Simulation summary

Na₅Cl₄Br in I4/mmm was studied in PET-OMat-S (machine-learned potential) (remark: without LO-TO splitting), where its highest-frequency Γ mode without LO–TO splitting equals 220 cm-1.
Within LDA, ilmenite LiNbO₃ is found to have a minimum optical phonon frequency ω_min at the Γ point (imaginary modes negative) of 172.3 cm-1.
NaLaHf₂O₆ in Fm3̄m was studied in PBE, where its calculated density equals 7.373 g/cm^3, its average nearest-neighbor distance equals 2.223 angstrom, its a equals 8.213 angstrom and its shortest interatomic distance involving Hf equals 2.053 angstrom.
Cs₂Sn₂Cl₃Br₃ in P4̄m2 was studied in PBEsol, where its calculated density equals 3.932 g/cm^3, its average nearest-neighbor distance equals 3.028 angstrom, its a equals 5.640 angstrom, its length of lattice vector c equals 11.28 angstrom and its ⟨d⟩ from the Sn site to its 6 NNs equals 2.820 angstrom.
Cu₂NiIn in F4̄3m was studied in r²SCAN, where its calculated E_gap equals 0.0 eV.
Within GFN1-xTB (tight binding), Sn₂Ge₃ in Cm (+2.25% biaxial strain in the (001) plane) is found to have a V/N of 28 Å3/atom.
WMo₃S₆Se₂ in Cm (+3% biaxial strain in the (100) plane) was studied in r2SCAN+D3(BJ), where its maximum first-shell bond length around tungsten equals 2.545 angstrom and its strain along the (100) plane normal equals -1.134 %.
Measurements on unstrained SiO2 (P42/mnm) find an optical gap of 8.75 eV (single crystal, 290 K, optical absorption threshold). Within GW (G0W0@PBE), α-quartz SiO₂ in P3₁21 (+2% biaxial strain in the (0001) plane) is found to have a calculated minimum direct band gap of 8.971 eV.
PdCoSi4 in R-3m (at 10 GPa) was studied in PBEsol, where its V/N equals 13 Å3/atom.
Within AM05, Sr₂TiNbO₆ in I4/m (+1.5% biaxial strain in the (001) plane) (remark: doubtful) is found to have a density of states N(E) averaged over approximately E_F ± 0.2 eV of 0.208 states/eV per atom, a strain energy per atom of 5.890 meV per atom and a mean in-plane stress (negative in compression) of 5.062 GPa.
Within GLLB-SC, In₂AlN₃ in P3̄m1 is found to have an effective mass of electrons of 0.16 m₀.
VHI in P6₃/mmc was studied in PBE, where its a equals 4.800 angstrom, its length of lattice vector c equals 7.143 angstrom, its calculated density equals 4.168 g/cm^3, its average nearest-neighbor distance equals 2.114 angstrom, its shortest bond length from H to its first coordination sphere equals 1.786 angstrom and its maximum first-shell bond length around hydrogen equals 1.786 angstrom.